Simulation summary

Q: What does r²SCAN give for BiCaK [P-62m]?
A: The atomic volume is 37.5 Å^3/atom.

Q: What does r²SCAN give for Ga4Mn3N10Si3 [P1]?
A: The atomic volume is 10.9 Å^3/atom.

Q: What does r²SCAN give for C7Cr6Re5 [P-6m2]?
A: The atomic volume is 9.9 Å^3/atom.

Task: estimate the HSE06 result for double perovskite La2MgO6Zr.
Answer: atomic volume 13.2 Å^3/atom

Task: estimate the r²SCAN result for Sc2MgHf6 [C2/m].
Answer: atomic volume 22.6 Å^3/atom

Q: What does HSE06 give for FeK3MnS4 [P1]?
A: The atomic volume is 29.1 Å^3/atom.

Q: What does PBE give for As6Rh2Ru5Zr4 [I-4m2]?
A: The atomic volume is 16.2 Å^3/atom.

Task: estimate the r²SCAN result for Be2H7La [P2_1].
Answer: atomic volume 10.2 Å^3/atom

Task: estimate the r2SCAN+U result for FeO3Sr [R-3m].
Answer: atomic volume 12.3 Å^3/atom

Q: What does r²SCAN give for F4SrTh [I4/mcm]?
A: The atomic volume is 16.9 Å^3/atom.

Task: estimate the r2SCAN+rVV10 result for Cs3Cu8Se6 [C2/m].
Answer: atomic volume 21.9 Å^3/atom
Measurements on Cs3Cu8Se6 (C2/m) find a volume of 22.98 Å³/atom (diffraction).

Q: What does r²SCAN give for Mn2CoNi [Imm2]?
A: The atomic volume is 12.1 Å^3/atom.

Q: What does r2SCAN+rVV10 give for 1T'-TaTe2 [C2/m]?
A: The atomic volume is 26.7 Å^3/atom.
In the lab, it shows a volume of 26.32 Å³/atom (diffraction).

Task: estimate the r²SCAN result for P2PbRh2 [I4/mmm].
Answer: atomic volume 18.5 Å^3/atom

Task: estimate the r²SCAN result for Cr5Te8Tl [C2/m].
Answer: atomic volume 27.2 Å^3/atom

Task: estimate the r²SCAN result for CaSn(BO3)2 [R-3].
Answer: atomic volume 11.0 Å^3/atom
In experiments on CaSn(BO3)2 (R-3), the volume is 10.96 Å³/atom (diffraction).

Task: estimate the HSE06 result for ferroelectric H2KO4P.
Answer: atomic volume 12.6 Å^3/atom
Measurements on it find a volume of 11.85 Å³/atom (diffraction).

Q: What does r²SCAN give for AlF6OSb [C2/m]?
A: The atomic volume is 13.0 Å^3/atom.

Q: What does r2SCAN+U give for FNi3O3 [R-3m]?
A: The atomic volume is 10.4 Å^3/atom.

Task: estimate the r²SCAN result for SbSnZr6 [Pm-3].
Answer: atomic volume 22.2 Å^3/atom

Task: estimate the PBE result for AlAsO3 [R-3].
Answer: atomic volume 15.1 Å^3/atom

Q: What does PBE give for La2Te3 [R-3m]?
A: The atomic volume is 42.6 Å^3/atom.

Task: estimate the r2SCAN+U result for CoF7FeRb [Pc].
Answer: atomic volume 14.2 Å^3/atom

Q: What does r²SCAN give for BeK4Sb2 [R-3m]?
A: The atomic volume is 40.6 Å^3/atom.

Task: estimate the r2SCAN+D4 result for Cl3Lu [R-3].
Answer: atomic volume 29.0 Å^3/atom

Q: What does r2SCAN+rVV10 give for FeSnW [F-43m]?
A: The atomic volume is 16.5 Å^3/atom.

Task: estimate the r2SCAN+rVV10 result for P2PoRa2S5 [P-1].
Answer: atomic volume 28.4 Å^3/atom

Task: estimate the r²SCAN result for CdF5Ga [Immm].
Answer: atomic volume 13.9 Å^3/atom

Q: What does rev-vdW-DF2 give for Ti2HgH2 [I4/mmm]?
A: The atomic volume is 11.6 Å^3/atom.

Task: estimate the r²SCAN result for BF2OTl [Pnma].
Answer: atomic volume 14.3 Å^3/atom

Q: What does r2SCANh give for Ba2LuO6Ta [Fm-3m]?
A: The atomic volume is 14.7 Å^3/atom.

Q: What does r²SCAN give for CuP3Si4 [Pmm2]?
A: The atomic volume is 18.5 Å^3/atom.